* La12CoAuIn4 (P-62m): r2SCAN+rVV10 energy of formation -0.4 eV/atom
* Mn3Ga (Pmm2): DFT (r2SCAN) net moment 2.7 μB/atom; vs expt.: Mn3Ga (D022, I4/mmm): saturation moment per atom 0.26 μB
* Ta3Pt3Cu4 (P3m1), same cell size and shape as Ta3Co3Cu4: DFT (r2SCAN) density of states within about 0.2 eV of the Fermi level 0.518 states/eV per atom
* Ta3CrAl2C2 (P3m1): HSEsol density of states within about 0.2 eV of the Fermi level 0.274 states/eV per atom
* V2WSiGe5 (P1), under uniaxial strain of -3.6% in the [010] direction: DFT (r2SCAN) density of states within about 0.2 eV of the Fermi level 0.471 states/eV per atom, energy relative to the unstrained cell 18.06 meV/atom, uniaxial stress, positive in tension -11.52 GPa
* Cd4Zn4Se7Te (P3m1): Stillinger-Weber (force field) (remark: without LO-TO splitting) top optical phonon 320 cm-1
* V2SnO6 (P-31m), AFM stacking of FM (0001) layers: PBEsol+SOC density of states within about 0.4 eV of the Fermi level 0.479 states/eV per atom, largest spin moment on one atom 0.810 μB, largest orbital moment on one atom, in size 0.022 μB
* MgFeC2O6 (R-3): PBEsol+DMFT largest lasting moment of a d shell in the paramagnet 3.867 μB, largest instantaneous moment of a d shell 3.884 μB
* Y2Rh6Al3B (P-6m2): DFT-PBEsol density of states within about 0.4 eV of the Fermi level 0.435 states/eV per atom
* Ni2AuCuIn2 (P-6m2): DFT-PBEsol energy of formation 0.0 eV/atom
* Ni6PtPd (Fm-3m): EAM (force field) volume 12 Å³/atom
* PtGe4 (P3_121): OFR2 (remark: doubtful: it includes the strain energy of another functional's geometry) energy of formation -0.1 eV/atom
* GeBi2Se4 (R-3m), +1.6% biaxial strain in the (0001) plane: DFT-PBEsol strain normal to the (0001) plane -2.168 %
* Zr5Fe (C2/m): SevenNet-l3i5 (machine-learned potential) energy of formation -0.1 eV/atom
* Rh4Pt6NiRu (P-1): DFT (r2SCAN) (remark: doubtful) energy of formation 0.0 eV/atom
* C18H8N4Te2 (C2/m), under biaxial strain of -1% in the (001) plane: DFT (r2SCAN) density of states within about 0.4 eV of the Fermi level 0.130 states/eV per atom
* hexagonal palladium silicide, under biaxial strain of -1% in the (11-20) plane: DFT-PBEsol density of states within about 0.2 eV of the Fermi level 0.202 states/eV per atom, energy relative to the unstrained cell 1.633 meV/atom, mean in-plane stress, positive in tension -1.840 GPa
* potassium hexafluoroaluminate (I4/mmm): DFT (LDA) calculated smallest direct gap 5.262 eV
* Hg3STe2 (Imm2): Stillinger-Weber (force field) volume 31 Å³/atom
* Pb2SrCaSe4 (P2/m): DFT-PBEsol energy of formation -1.3 eV/atom
* Sr2CaMgCl8 (Pmmm): PET-OMat-S (machine-learned potential) volume 30 Å³/atom
* CH6BF4N3 (R3m), P = 6 GPa: GAM mean electron mass 2.08 m_e
* thoreaulite (Ta2SnO6), under uniaxial strain of +2% in the [010] direction: hybrid DFT (HSE06) volume 13 Å³/atom; vs expt.: unstrained Ta2SnO6 (Cc): volume 12.85 Å³/atom (diffraction)
* Ti6PdSn (R-3): DFT (r2SCAN) lattice constant a 7.255 Å, lattice constant c 8.889 Å, density 6.298 g/cm³, mean distance to the nearest neighbour 2.574 Å